Computed values

- VCaAsO6 in P312, temperature: 300: Boltzmann equation in PET-MAD, on a structure that the potential relaxed and DFT didn't share of the lattice thermal conductivity that is tunnelling between modes at 300 K by the Boltzmann equation in a learned potential 9.67 %, share of the heat-carrying phonons' scattering that is by four-phonon collisions at 300 K by the Boltzmann equation in a learned potential 9.6 %, free path beyond which half of the heat is carried at 300 K by the Boltzmann equation in a learned potential 17.4 nm, lattice thermal conductivity along a at 300 K by the Boltzmann equation in a learned potential 5.91 W/(m K), lattice thermal conductivity along b at 300 K by the Boltzmann equation in a learned potential 5.91 W/(m K), lattice thermal conductivity along c at 300 K by the Boltzmann equation in a learned potential 3.39 W/(m K)
- Tl3GeTe3 in R-3, temperature: 300: Boltzmann equation in PET-MAD, on a structure that the potential relaxed and DFT didn't share of the lattice thermal conductivity that is tunnelling between modes at 300 K by the Boltzmann equation in a learned potential 22.39 %, share of the heat-carrying phonons' scattering that is by four-phonon collisions at 300 K by the Boltzmann equation in a learned potential 10.8 %, free path beyond which half of the heat is carried at 300 K by the Boltzmann equation in a learned potential 16.5 nm, lattice thermal conductivity along a at 300 K by the Boltzmann equation in a learned potential 0.36 W/(m K), lattice thermal conductivity along b at 300 K by the Boltzmann equation in a learned potential 0.36 W/(m K), lattice thermal conductivity along c at 300 K by the Boltzmann equation in a learned potential 0.40 W/(m K)
- GaZnLiSi3AsSe in R-3m, temperature: 300: Boltzmann equation in PET-MAD, on a structure that the potential relaxed and DFT didn't share of the lattice thermal conductivity that is tunnelling between modes at 300 K by the Boltzmann equation in a learned potential 3.18 %, share of the heat-carrying phonons' scattering that is by four-phonon collisions at 300 K by the Boltzmann equation in a learned potential 16.0 %, free path beyond which half of the heat is carried at 300 K by the Boltzmann equation in a learned potential 37.9 nm, lattice thermal conductivity along a at 300 K by the Boltzmann equation in a learned potential 10.30 W/(m K), lattice thermal conductivity along b at 300 K by the Boltzmann equation in a learned potential 10.30 W/(m K), lattice thermal conductivity along c at 300 K by the Boltzmann equation in a learned potential 2.87 W/(m K)
- CuAsS in Pnma, temperature: 300: Boltzmann equation in PET-MAD, on a structure that the potential relaxed and DFT didn't share of the lattice thermal conductivity that is tunnelling between modes at 300 K by the Boltzmann equation in a learned potential 1.61 %, share of the heat-carrying phonons' scattering that is by four-phonon collisions at 300 K by the Boltzmann equation in a learned potential 14.8 %, free path beyond which half of the heat is carried at 300 K by the Boltzmann equation in a learned potential 109.8 nm, lattice thermal conductivity along a at 300 K by the Boltzmann equation in a learned potential 6.00 W/(m K), lattice thermal conductivity along b at 300 K by the Boltzmann equation in a learned potential 9.22 W/(m K), lattice thermal conductivity along c at 300 K by the Boltzmann equation in a learned potential 7.16 W/(m K)
- SnCdP2 in P-4m2, temperature: 300: Boltzmann equation in PET-MAD, on a structure that the potential relaxed and DFT didn't share of the lattice thermal conductivity that is tunnelling between modes at 300 K by the Boltzmann equation in a learned potential 0.12 %, share of the heat-carrying phonons' scattering that is by four-phonon collisions at 300 K by the Boltzmann equation in a learned potential 18.8 %, free path beyond which half of the heat is carried at 300 K by the Boltzmann equation in a learned potential 210.9 nm, lattice thermal conductivity along a at 300 K by the Boltzmann equation in a learned potential 21.46 W/(m K), lattice thermal conductivity along b at 300 K by the Boltzmann equation in a learned potential 21.46 W/(m K), lattice thermal conductivity along c at 300 K by the Boltzmann equation in a learned potential 20.04 W/(m K) [lab value: SnCdP2 (chalcopyrite, I-42d): thermal conductivity 14 W/(m K) (300 K)]
- Be4ZnSe5 in R3m, temperature: 300: Boltzmann equation in PET-MAD, on a structure that the potential relaxed and DFT didn't share of the lattice thermal conductivity that is tunnelling between modes at 300 K by the Boltzmann equation in a learned potential 0.47 %, share of the heat-carrying phonons' scattering that is by four-phonon collisions at 300 K by the Boltzmann equation in a learned potential 8.1 %, free path beyond which half of the heat is carried at 300 K by the Boltzmann equation in a learned potential 88.2 nm, lattice thermal conductivity along a at 300 K by the Boltzmann equation in a learned potential 39.15 W/(m K), lattice thermal conductivity along b at 300 K by the Boltzmann equation in a learned potential 39.15 W/(m K), lattice thermal conductivity along c at 300 K by the Boltzmann equation in a learned potential 18.33 W/(m K)
- VAlO4 in Cmcm, temperature: 300: Boltzmann equation in PET-MAD, on a structure that the potential relaxed and DFT didn't share of the lattice thermal conductivity that is tunnelling between modes at 300 K by the Boltzmann equation in a learned potential 2.00 %, share of the heat-carrying phonons' scattering that is by four-phonon collisions at 300 K by the Boltzmann equation in a learned potential 3.6 %, free path beyond which half of the heat is carried at 300 K by the Boltzmann equation in a learned potential 43.6 nm, lattice thermal conductivity along a at 300 K by the Boltzmann equation in a learned potential 25.26 W/(m K), lattice thermal conductivity along b at 300 K by the Boltzmann equation in a learned potential 21.90 W/(m K), lattice thermal conductivity along c at 300 K by the Boltzmann equation in a learned potential 18.63 W/(m K)
- Mg4GeW2O12 in R-3, temperature: 300: Boltzmann equation in PET-MAD, on a structure that the potential relaxed and DFT didn't share of the lattice thermal conductivity that is tunnelling between modes at 300 K by the Boltzmann equation in a learned potential 7.68 %, share of the heat-carrying phonons' scattering that is by four-phonon collisions at 300 K by the Boltzmann equation in a learned potential 2.9 %, free path beyond which half of the heat is carried at 300 K by the Boltzmann equation in a learned potential 37.7 nm, lattice thermal conductivity along a at 300 K by the Boltzmann equation in a learned potential 7.68 W/(m K), lattice thermal conductivity along b at 300 K by the Boltzmann equation in a learned potential 7.68 W/(m K), lattice thermal conductivity along c at 300 K by the Boltzmann equation in a learned potential 6.09 W/(m K)
- Bi3Pd3Ti2Na in Cc, temperature: 300: Boltzmann equation in PET-MAD, on a structure that the potential relaxed and DFT didn't share of the lattice thermal conductivity that is tunnelling between modes at 300 K by the Boltzmann equation in a learned potential 4.00 %, share of the heat-carrying phonons' scattering that is by four-phonon collisions at 300 K by the Boltzmann equation in a learned potential 9.0 %, free path beyond which half of the heat is carried at 300 K by the Boltzmann equation in a learned potential 65.3 nm, lattice thermal conductivity along a at 300 K by the Boltzmann equation in a learned potential 2.75 W/(m K), lattice thermal conductivity along b at 300 K by the Boltzmann equation in a learned potential 2.75 W/(m K), lattice thermal conductivity along c at 300 K by the Boltzmann equation in a learned potential 3.16 W/(m K)
- LaZnAlP2O in R3m, temperature: 300: Boltzmann equation in PET-MAD, on a structure that the potential relaxed and DFT didn't share of the lattice thermal conductivity that is tunnelling between modes at 300 K by the Boltzmann equation in a learned potential 0.96 %, share of the heat-carrying phonons' scattering that is by four-phonon collisions at 300 K by the Boltzmann equation in a learned potential 6.9 %, free path beyond which half of the heat is carried at 300 K by the Boltzmann equation in a learned potential 66.8 nm, lattice thermal conductivity along a at 300 K by the Boltzmann equation in a learned potential 10.02 W/(m K), lattice thermal conductivity along b at 300 K by the Boltzmann equation in a learned potential 10.02 W/(m K), lattice thermal conductivity along c at 300 K by the Boltzmann equation in a learned potential 6.43 W/(m K)
- FeBaN3 in Cmcm, temperature: 300: Boltzmann equation in PET-OMat, on a structure that the potential relaxed and DFT didn't share of the lattice thermal conductivity that is tunnelling between modes at 300 K by the Boltzmann equation in a learned potential 4.39 %, share of the heat-carrying phonons' scattering that is by four-phonon collisions at 300 K by the Boltzmann equation in a learned potential 9.6 %, free path beyond which half of the heat is carried at 300 K by the Boltzmann equation in a learned potential 12.5 nm, lattice thermal conductivity along a at 300 K by the Boltzmann equation in a learned potential 6.15 W/(m K), lattice thermal conductivity along b at 300 K by the Boltzmann equation in a learned potential 2.57 W/(m K), lattice thermal conductivity along c at 300 K by the Boltzmann equation in a learned potential 4.31 W/(m K)
- Nb2CaO4 in Pbcm, temperature: 300: Boltzmann equation in PET-MAD, on a structure that the potential relaxed and DFT didn't share of the lattice thermal conductivity that is tunnelling between modes at 300 K by the Boltzmann equation in a learned potential 1.68 %, share of the heat-carrying phonons' scattering that is by four-phonon collisions at 300 K by the Boltzmann equation in a learned potential 4.4 %, free path beyond which half of the heat is carried at 300 K by the Boltzmann equation in a learned potential 49.7 nm, lattice thermal conductivity along a at 300 K by the Boltzmann equation in a learned potential 17.86 W/(m K), lattice thermal conductivity along b at 300 K by the Boltzmann equation in a learned potential 22.13 W/(m K), lattice thermal conductivity along c at 300 K by the Boltzmann equation in a learned potential 6.84 W/(m K)
- InN in F-43m, temperature: 300: Boltzmann equation in PET-MAD, on a structure that the potential relaxed and DFT didn't share of the lattice thermal conductivity that is tunnelling between modes at 300 K by the Boltzmann equation in a learned potential 0.89 %, share of the heat-carrying phonons' scattering that is by four-phonon collisions at 300 K by the Boltzmann equation in a learned potential 9.4 %, free path beyond which half of the heat is carried at 300 K by the Boltzmann equation in a learned potential 233.4 nm, lattice thermal conductivity along a at 300 K by the Boltzmann equation in a learned potential 112.20 W/(m K), lattice thermal conductivity along b at 300 K by the Boltzmann equation in a learned potential 112.20 W/(m K), lattice thermal conductivity along c at 300 K by the Boltzmann equation in a learned potential 112.20 W/(m K) [lab value: InN (P63mc): thermal conductivity 1.2 W/(cm K), or 120 W/(m K), thermal conductivity 120 W/(m K) (295 K)]
- CuTlRb2GeTe4 in P212121, temperature: 300: Boltzmann equation in PET-MAD, on a structure that the potential relaxed and DFT didn't share of the lattice thermal conductivity that is tunnelling between modes at 300 K by the Boltzmann equation in a learned potential 52.38 %, share of the heat-carrying phonons' scattering that is by four-phonon collisions at 300 K by the Boltzmann equation in a learned potential 11.0 %, free path beyond which half of the heat is carried at 300 K by the Boltzmann equation in a learned potential 7.7 nm, lattice thermal conductivity along a at 300 K by the Boltzmann equation in a learned potential 0.19 W/(m K), lattice thermal conductivity along b at 300 K by the Boltzmann equation in a learned potential 0.23 W/(m K), lattice thermal conductivity along c at 300 K by the Boltzmann equation in a learned potential 0.23 W/(m K)
- TiMgB2O6 in R-3, temperature: 300: Boltzmann equation in PET-MAD, on a structure that the potential relaxed and DFT didn't share of the lattice thermal conductivity that is tunnelling between modes at 300 K by the Boltzmann equation in a learned potential 3.89 %, share of the heat-carrying phonons' scattering that is by four-phonon collisions at 300 K by the Boltzmann equation in a learned potential 5.6 %, free path beyond which half of the heat is carried at 300 K by the Boltzmann equation in a learned potential 20.0 nm, lattice thermal conductivity along a at 300 K by the Boltzmann equation in a learned potential 12.21 W/(m K), lattice thermal conductivity along b at 300 K by the Boltzmann equation in a learned potential 12.21 W/(m K), lattice thermal conductivity along c at 300 K by the Boltzmann equation in a learned potential 8.42 W/(m K)
- CsBe2I5 in P31m, temperature: 300: Boltzmann equation in PET-MAD, on a structure that the potential relaxed and DFT didn't share of the lattice thermal conductivity that is tunnelling between modes at 300 K by the Boltzmann equation in a learned potential 14.00 %, share of the heat-carrying phonons' scattering that is by four-phonon collisions at 300 K by the Boltzmann equation in a learned potential 21.0 %, free path beyond which half of the heat is carried at 300 K by the Boltzmann equation in a learned potential 8.1 nm, lattice thermal conductivity along a at 300 K by the Boltzmann equation in a learned potential 0.68 W/(m K), lattice thermal conductivity along b at 300 K by the Boltzmann equation in a learned potential 0.68 W/(m K), lattice thermal conductivity along c at 300 K by the Boltzmann equation in a learned potential 0.21 W/(m K)